Calculated properties

PBEsol predicts that InGa5Al2As8 in C2 has a direction-averaged hole mass m_h (harmonic mean) of 0.104 mₑ and an enthalpy of mixing ΔH_mix from the I-42m end members In3AlAs4 and Ga3AlAs4 of 6.377 meV/atom. rVV10 predicts that AlRhRuNb in No. 99 has an average DOS within approximately ±0.2 eV of the Fermi level of 0.646 states/eV per atom and a mean Fermi velocity ⟨v_F⟩ of 4.065 10⁵ m/s. vdW-DF2 gives a neutral germanium vacancy defect in Ir2Ti3Ge3 in No. 189 (vs. pure elements, 24 atoms/cell) a defect formation energy of 0.98 eV. optB88-vdW gives a cadmium-for-copper substitution in CuPt7 in No. 225 (1 out of 4) (remark: doubtful: it includes the strain energy of another functional's geometry) a ΔE_sub of -0.48 eV. r2SCAN gives the (010) surface of Cs2LiSb in Cmcm (13.1 Å film) a computed minimum direct energy gap of 0.243 eV. r2SCAN predicts that Hg6CdSeTe6 in No. 44 has a cell parameter a of 4.610 angstrom, a b of 32.24 angstrom, a lattice constant c of 6.502 angstrom, a mass density of 7.426 g cm⁻³, a mean nearest-neighbour (NN) spacing of 2.791 angstrom and an avg. distance from Te to its 4 NNs of 2.840 angstrom. PBEsol predicts that the (110) surface of TiMoC in I41md (6.0 Å film) has an average DOS within approximately ±0.2 eV of the Fermi level of 0.645 states/eV per atom. PBEsol predicts that a bismuth-for-tungsten substitution in α-tungsten trioxide in No. 129 (25% Bi substitution) has a computed largest eigenvalue gap in the neighborhood of the Fermi level of 0.882 eV and a computed E_LUMO − E_HOMO of 0.000 eV. Measurements on undoped WO3 (phase not stated) find a band gap of 2.8 eV (orthorhombic). PBEsol predicts that PtSr2Ba3 in No. 71 has an E_form of -0.30 eV atom⁻¹. PBEsol predicts that elpasolite CuNaRb2F6 has a mass density of 4.181 g cm⁻³, a mean nearest-neighbour (NN) spacing of 2.165 angstrom, a cell parameter a of 8.388 angstrom and an avg. distance from Rb to its 12 NNs of 2.971 angstrom. When it is measured, a = 8.368 Å (cubic elpasolite). HSE06 predicts that CaAlAsO in P63mc has a computed electronic band gap of 2.85 eV. DD-r2SCANH gives a nickel-for-aluminum substitution in zinc aluminum telluride (ZnAl2Te4) in No. 111 (1 out of 8) (remark: doubtful: the moment doesn't fit the electron count, so bands are partly filled on this k-mesh) a computed largest eigenvalue gap in the neighborhood of the Fermi level of 0.915 eV, a computed E_LUMO − E_HOMO of 0.000 eV, a total magnetization of the cell of 1.25 Bohr magnetons and a largest on-site spin moment of 1.236 Bohr magnetons. r2SCAN gives AlAgSeSO8 in No. 8 (remark: doubtful) a direction-averaged hole mass m_h (harmonic mean) of 4.142 mₑ. PBEsol gives the (11-20) face of CuSr in No. 166 (4.3 Å thin film) a work function φ of 2.85 eV. r2SCAN+SOC predicts that a neutral nitrogen interstitial defect in SnIn4Ag3 in No. 156 (vs. pure elements, 32 atoms/cell) (remark: doubtful: it includes the strain energy of another functional's geometry) has a defect formation energy of 1.48 eV. HSE06 gives a selenium-for-tellurium substitution in Pd5ScTe in No. 123 (1 out of 4) an average DOS within approximately ±0.4 eV of the Fermi level of 0.260 states/eV per atom. r2SCAN gives the (11-20) face of AuHf4C2P in No. 187 (6.6 Å thin film) an average DOS within approximately ±0.2 eV of the Fermi level of 0.469 states/eV per atom. HSE06 gives the (001) surface of Mg2LaY2 in Cmcm (8.2 Å film) a work function φ of 3.35 eV. PBEsol predicts that the (100) face of Bi2AuSr in No. 129 (4.7 Å thin film) has a work function φ of 3.57 eV. v2-sregTM gives the (111) face of SnZr3 in No. 221 (10.2 Å thin film) an average DOS within approximately ±0.2 eV of the Fermi level of 1.166 states/eV per atom. AM05 gives Na4SiCN4 in No. 12 (remark: doubtful) a direction-averaged hole mass m_h (harmonic mean) of 2.303 mₑ. TM predicts that the (11-20) face of Bi2AsS in No. 166 (6.0 Å thin film) (remark: doubtful) has an average DOS within approximately ±0.2 eV of the Fermi level of 0.417 states/eV per atom. r2SCAN predicts that the (100) surface of Pd7InGe2 in I4/mmm (8.0 Å film) has an E_surf of 1.34 J m⁻². HISS predicts that the (10-10) face of Ag2RhMg3 in No. 164 (3.9 Å thin film) (remark: doubtful: it includes the strain energy of another functional's geometry) has an E_surf of 1.02 J m⁻². PBEsol gives copper(II) tantalate (CuTa2O6) in No. 71 (remark: doubtful: the moment doesn't fit the electron count, so bands are partly filled on this k-mesh) a largest on-site spin moment of 0.584 Bohr magnetons. HSE06 gives chalcopyrite-type CuPN2 a computed largest eigenvalue gap in the neighborhood of the Fermi level of 3.332 eV and a computed E_LUMO − E_HOMO of 3.332 eV. PBEsol gives the (001) face of orthorhombic FeLuO3 in No. 62 (10.1 Å thin film) (remark: doubtful) a work function φ of 4.24 eV. As measured, FeLuO3 (hexagonal, P63cm) has a work function of 4.6 eV (film, (001) face, UPS). r2SCAN gives a sulfur-for-nitrogen substitution (next to 3 Hf and 3 Zr) in VZr2Hf2N5 in No. 166 (1 out of 20) (remark: doubtful) a relative change in mean atomic volume of 4.160 %. HSE06 predicts that PbSnLa4O10 in No. 10 has an E_form of -2.66 eV atom⁻¹. vdW-DF-cx predicts that an aluminum-for-silicon substitution in RhScLaSi2 in No. 119 (1 out of 10) has an average DOS within approximately ±0.4 eV of the Fermi level of 0.447 states/eV per atom. r2SCAN+D4 predicts that InSiTe3 in No. 162 has a computed electronic band gap of 0.73 eV. TM gives GeSi3 in No. 6 a computed largest eigenvalue gap in the neighborhood of the Fermi level of 0.221 eV and a computed E_LUMO − E_HOMO of 0.221 eV.